Computed values

DFT (PBEsol) gives ScRh3B2 [P6/mmm, No. 191] (in the YRh3B2 lattice) a mean density of states in a window of roughly ±0.2 eV centred on EF of 0.408 states/eV per atom, an intraband plasma frequency ωp (isotropic average) of 4.691 eV, a Drude plasma frequency for light polarized in the basal plane of 2.706 eV, a ħω_p,c of 7.166 eV, a ⟨ρλ⟩ (orientational average) of 12.75 10⁻¹⁶ Ω m² and a (ρλ)_ab of 30.88 10⁻¹⁶ Ω m².
PET-OMat-S (machine-learned potential) predicts that Zn4Si [I-42m, No. 121] has a formation energy per atom of 0.24 eV per atom.
r2SCAN meta-GGA predicts that RuNi3Si2 [P4mm] has a mean density of states in a window of roughly ±0.2 eV centred on EF of 0.563 states/eV per atom, an intraband plasma frequency ωp (isotropic average) of 2.516 eV, a Drude plasma frequency for light polarized in the basal plane of 2.355 eV, a ħω_p,c of 2.812 eV, a ⟨ρλ⟩ (orientational average) of 22.66 10⁻¹⁶ Ω m² and a (ρλ)_ab of 25.43 10⁻¹⁶ Ω m².
DFT-LDA gives BaSbAsO6 [P312, No. 149] a static dielectric constant of 10.3.
SevenNet-l3i5 (machine-learned potential) predicts that Ga3AlNAs3 [P3m1, No. 156] has a lowest optical-branch frequency at the BZ center (negative for an imaginary mode) of 39.89 cm^-1.
r2SCAN meta-GGA predicts that Ge2Sn3 [R3m, No. 160] (biaxially strained by +1.5% in the (0001) plane) has a length of lattice vector a of 4.470 Å, a length of lattice vector c of 53.47 Å, a density of 5.400 g/cm³, a mean nearest-neighbour distance of 2.668 Å, a minimum first-shell distance around Sn of 2.651 Å and a maximum first-shell bond length around tin of 2.856 Å.
r2SCAN meta-GGA predicts that Li3Tl [Fm-3m] (-0.5% biaxial strain in the (111) plane) has an average volume per atom of 18.2 Å³/atom. In experiments on unstrained Li3Tl (Fm-3m), the volume is 18.55 Å³/atom (diffraction).
PET-OMat-S (machine-learned potential) gives W3B2 [P4/mbm, No. 127] a lowest optical-branch frequency at the BZ center (negative for an imaginary mode) of 102.7 cm^-1.
HSE06 hybrid DFT gives BaCdOSe [P63mc, No. 186] (biaxially strained by +1.5% in the (0001) plane) a calculated lowest direct bandgap of 2.567 eV.
HSE06 hybrid DFT predicts that Zr2WGe2Si4 [C222, No. 21] has a calculated E_gap of 0.00 eV.
AM05 predicts that Ca3WO6 [P21/c, No. 14] (biaxially strained by +2.4% in the (100) plane) has a calculated E_gap of 3.23 eV. In experiments on unstrained Ca3WO6 (P21/c), the band gap is 3.6 eV (powder, diffuse reflectance).
PET-OMat-S (machine-learned potential) predicts that AgGaC4N4 [P-43m, No. 215] has an average volume per atom of 23.7 Å³/atom.
r2SCAN meta-GGA predicts that Mg4CdS5 [I-4m2] (remark: without LO-TO splitting) has a highest Γ-point phonon frequency of 411 cm^-1.
MACE-MPA-0 (machine-learned potential) predicts that CuAl2-type In2Cu (shear strain of +1.5% between the [001] and [100] directions) has a lowest optical-branch frequency at the BZ center (negative for an imaginary mode) of 60.79 cm^-1.
DFT (PBEsol) predicts that Fr2BiP2 [Fmmm] has an average volume per atom of 41.4 Å³/atom.
DFT (PBEsol) gives CsRb3AuICl2 [Pm, No. 6] a modulus of rigidity (Hill average) of 6.19 GPa, a Hill-averaged Young's modulus of 16.02 GPa, a νH of 0.294, a longitudinal wave velocity of the polycrystalline aggregate of 2.320 km/s and a S-wave velocity of the polycrystalline material of 1.252 km/s.
DFT (PBEsol) predicts that Ti2CuPb [P4/mmm, No. 123] has a calculated E_gap of 0.00 eV.
LAK predicts that Sr3AsIBr2 [P4/mmm, No. 123] has a CBM effective mass of 0.38 m_e.
PET-OMAD-S (machine-learned potential) gives YNiC2 [Amm2] a bulk modulus B of 166 GPa.
DFT-LDA gives HfZrIr4Ga2 [Cmmm] (remark: doubtful: it includes the strain energy of another functional's geometry) a formation energy per atom of -0.77 eV per atom.
r2SCAN meta-GGA gives MgSc2ZrO6 [R3, No. 146] a formation energy per atom of -3.60 eV per atom.
DFT-LDA gives ZrAl2Ga [I4/mmm] an elastic stiffness constant C13 of 45.89 GPa, an elastic stiffness constant C33 of 219.0 GPa, an elastic stiffness constant C44 of 90.25 GPa, a νH of 0.196, a longitudinal wave velocity of the polycrystalline aggregate of 6.581 km/s and a S-wave velocity of the polycrystalline material of 4.049 km/s.
r2SCAN+rVV10 predicts that Ti2AlN [P63/mmc] has a mean density of states in a window of roughly ±0.2 eV centred on EF of 0.449 states/eV per atom.
r2SCAN meta-GGA gives YScPd2 [Fm-3m, No. 225] an intrinsic resistivity at 300 K of 12.8 μΩ-cm.